Calculated properties

[HSE06@PBE] CdSb2O6 in P-31m, As_Sb center, 1 in 6: computed widest gap in the density of states around EF = 3.425 eV, computed energy gap between occupied and unoccupied states = 3.425 eV; vs experiment: CdSb2O6 (P-31m): optical gap = 3.48 eV (at an unstated temperature, from a diffuse-reflectance Tauc plot, on a powder)
[HSE06+D3(BJ)] SnHfS3Se in P-1: computed widest gap in the density of states around EF = 1.201 eV, computed energy gap between occupied and unoccupied states = 1.201 eV
[HSE06] Al6GaP2As5 in Imm2: computed widest gap in the density of states around EF = 2.080 eV, computed energy gap between occupied and unoccupied states = 2.080 eV
[HISS] TiSnS3Se, neutral Sn vacancy in a sheet, 36-atom cell: computed widest gap in the density of states around EF = 1.000 eV, computed energy gap between occupied and unoccupied states = 1.000 eV
[DD-r2SCANH] Sn3PtS4Se4 in Pm, neutral O interstitial, 24-atom cell: computed widest gap in the density of states around EF = 1.403 eV, computed energy gap between occupied and unoccupied states = 1.403 eV
[GW (G0W0@r2SCAN)] CrFCl2 in Immm, Br_Cl center, 1 in 16: computed widest gap in the density of states around EF = 4.231 eV, computed energy gap between occupied and unoccupied states = 4.231 eV
[r²SCAN] Al7P2As5 in Imm2, neutral P_As center (site 1 of 3), 28-atom cell: computed widest gap in the density of states around EF = 1.742 eV, computed energy gap between occupied and unoccupied states = 1.742 eV
[PBEsol] Ag2NaPS4 in I-42m, neutral Ag_Na center, 32-atom cell: computed widest gap in the density of states around EF = 0.899 eV, computed energy gap between occupied and unoccupied states = 0.899 eV